Calculated properties

Formula & Symmetry & System & Functional & Volume [Å³/atom] & measured \\
\hline
InAlAsSb & R3m & - & PET-OMAD-S (machine-learned potential) & 28.6 & - \\
TlGaPAs & Pmm2 & - & LDA & 24.2 & - \\
Be$_8$Er$_3$Mn$_2$Rh & Immm & - & PBE & 13.7 & - \\
Si$_2$GeO$_6$ & C222 & biaxial ε$_∥$ = -1.6%, (001) plane & rigid-ion Morse (force field) & 14.7 & - \\
Al2NP & P3m1 & -3% biaxial strain in the (0001) plane & r²SCAN & 14.3 & - \\
HgZn$_2$Sn$_3$P$_6$ & P$\bar{4}$m2 & biaxial ε$_∥$ = -1%, (110) plane & PET-MAD-S 1.6 (machine-learned potential) & 23.3 & - \\
HT-clinoenstatite magnesium metasilicate & - & - & PBE & 11.1 & MgSiO3 (Pbca): volume 10.42 Å³/atom (diffraction) \\
ZrNbN2 & Imma & -0.5% uniaxial strain along [100] & PBEsol & 11.1 & - \\